DFT results

KTaP2O6(P2O7) (space group P212121) by r2SCAN meta-GGA => volume 14.1 Å³/atom
BeZnSn2Sb4 (space group I-4, No. 82) by r2SCAN meta-GGA => density 5.55 g/cm³, energy above competing phases 3 meV/atom, cohesive energy 2.80 eV/atom
KSrBiO3 (space group P-3, No. 147), temperature: 300 by r2SCAN meta-GGA => lattice thermal conductivity in its best direction at 300 K by the Boltzmann equation in r2SCAN 1.72 W/(m K), lattice thermal conductivity in its worst direction at 300 K by the Boltzmann equation in r2SCAN 1.46 W/(m K), ratio of the best direction's lattice thermal conductivity to the worst's at 300 K by the Boltzmann equation in r2SCAN 1.17, mean lattice thermal conductivity with one isotope of each element at 300 K by the Boltzmann equation in r2SCAN 1.55 W/(m K), mean width of the phonons, as a share of their frequency, at 300 K by the Boltzmann equation in r2SCAN 5.4 %, share of the lattice thermal conductivity that is tunnelling between modes at 300 K by the Boltzmann equation in r2SCAN 18 %
ZnIn2Te4 (space group I-4) by r²SCAN+rVV10 (remark: without LO-TO splitting) => highest zone-center phonon frequency 182 cm-1; vs experimental value: highest zone-centre phonon 171 cm⁻¹ (far-infrared reflectivity)
Tl4BaV2O8 (space group R-3m, No. 166) by r²SCAN+rVV10 => formation energy -2.13 eV/atom
CuInSnS4 (space group Imma, No. 74) by HSE06 hybrid DFT => volume 20.9 Å³/atom
Ta2O3F4 (space group P4/m, No. 83) by HSE06 hybrid DFT => calculated least direct gap 5.41 eV, calculated band gap with spin-orbit coupling 5.33 eV, density 5.35 g/cm³
Na2LiAgTe2 (space group Pmc2_1, No. 26) by r²SCAN+rVV10 => density 4.79 g/cm³, energy above competing phases 30 meV/atom, cohesive energy 2.88 eV/atom
Hg3(BF4)F (space group P1, No. 1) by optB86b-vdW => density 6.47 g/cm³
La4Si3 (space group P-1, No. 2) by r2SCAN meta-GGA => calculated band gap 0.00 eV
Bi(HF2)3 (space group Pm-3, No. 200) by an optimally tuned hybrid with spin-orbit coupling => calculated band gap 7.46 eV
CaPbTi2O6 (space group R3) by r²SCAN+rVV10 => density 6.18 g/cm³, energy above competing phases 28 meV/atom, cohesive energy 6.25 eV/atom
Cs3Na3Bi2 (space group R-3m) by self-consistent phonons (a learned potential corrected by PBEsol, on DFT's structure as the potential relaxed it when warm) => volume at 300 K by SCPH in a potential corrected to PBEsol 47.88 Å³ per atom, anharmonicity σ at 300 K by SCPH as relaxed by a learned potential corrected to PBEsol 0.36
NaSbTe2 (space group Fdd2) by r2SCAN meta-GGA => electronic permittivity by r2SCAN 12.50
In3AlSe6 (space group Cm) by G0W0 from r²SCAN => least direct gap by G0W0 from r2SCAN 2.09 eV, excess of the least direct gap over the band gap by G0W0 from r2SCAN 0.00 eV
Li2B2Se5 (space group Cmcm, No. 63), temperature: 300 by Boltzmann equation in PET-MAD, on a structure that the potential relaxed and DFT didn't => share of the lattice thermal conductivity that is tunnelling between modes at 300 K by the Boltzmann equation in a learned potential 9 %, share of the heat-carrying phonons' scattering that is by four-phonon collisions at 300 K by the Boltzmann equation in a learned potential 11 %, free path beyond which half of the heat is carried at 300 K by the Boltzmann equation in a learned potential 18.0 nm
Cs2CaTa2O7 (space group R-3m, No. 166) by HSE06 hybrid DFT => net magnetic moment 0.00 μB/atom
LaAgTi2O6 (space group R3, No. 146) by r2SCAN meta-GGA => net magnetic moment 0.00 μB/atom
TiGeO4 (space group P21212) by r2SCAN meta-GGA => net magnetic moment 0.00 μB/atom
Na3NbO4 (space group C2/m) by r²SCAN+rVV10 => volume 14.1 Å³/atom
La2CBr (space group R-3m, No. 166) by r2SCAN meta-GGA => formation energy -1.11 eV/atom
Cs2Rb2(N3)3Cl (space group Pn-3, No. 201) by HSE06 hybrid DFT => calculated band gap 5.08 eV
ICl (space group Aem2) by r²SCAN+D4 => field gradient Vzz at Cl 35.77 10²¹ V/m², asymmetry η of the gradient at Cl 0.11, quadrupole resonance frequency of ³⁵Cl 35.40 MHz, quadrupole coupling of ³⁵Cl 70.67 MHz
Cd3Be(SCN)8 (space group P1, No. 1) by r2SCAN meta-GGA => density 2.08 g/cm³, cohesive energy 4.61 eV/atom